chalcopyrite P2SnZn, Ag atom occupying a Zn lattice site, 1 in 8 by r2SCAN+rVV10 => theoretical widest DOS gap near the Fermi level EF 0.985 eV, theoretical energy separation between the highest filled and lowest empty states 0.000 eV; vs observed: undoped P2SnZn (I-42d): band gap = 1.66 eV
PbSe2 [#140] by PBEsol => length of lattice vector a 6.373 Å, cell parameter along the c axis 7.738 Å; vs observed: a = 6.427, c = 7.703 Å (powder X-ray diffraction)
Ni4Pd, slab model of the (110) surface, about 9 Å thick ({100} on the underlying cubic axes), with Au for the outermost Pd by HISS (remark: doubtful: the run may have ended in a false, metastable or unconverged electronic or spin state) => vacuum work function 4.46 eV
Al6N5As [R3], Ge substituting for As, 1 in 4 by r2SCAN+D3(BJ) => theoretical widest DOS gap near the Fermi level EF 1.771 eV, theoretical energy separation between the highest filled and lowest empty states 0.609 eV